formula; symmetry; system; theory; volume [Å³ per atom]; lab value
Cs3InAs2; Ibam; -; r2SCAN+rVV10; 39; -
Ti2In2N; P-3m1, trigonal; -; r2SCAN+rVV10; 16; -
LuPtGa5; P4/mmm, tetragonal; -; r2SCAN meta-GGA; 18; -
SnAsTe3; R3m, rhombohedral; -; rev-vdW-DF2; 30; -
Mn4Al3; I4/mmm, tetragonal; spin-unpolarized; r2SCAN meta-GGA; 12; -
K5ScO4; Pmmn, orthorhombic; -; r2SCAN meta-GGA; 21; -
ScWN3; R3c, rhombohedral; -; r2SCANh; 12; -
cubic PbHfO3; Pm-3m; -; r2SCAN+rVV10; 14; PbHfO3 (Pbam): volume 14.10 Å³/atom (100 K, diffraction)
Ca2BiMnO6; Cmc2_1, orthorhombic; -; r2SCAN meta-GGA; 14; -
KGaTe2; Fdd2, orthorhombic; -; r2SCAN meta-GGA; 37; -
HfMo31S64; P-6m2; -; r2SCAN+rVV10; 18; -
Sc3Ni2In4H; P-6, hexagonal; -; r2SCAN meta-GGA; 17; -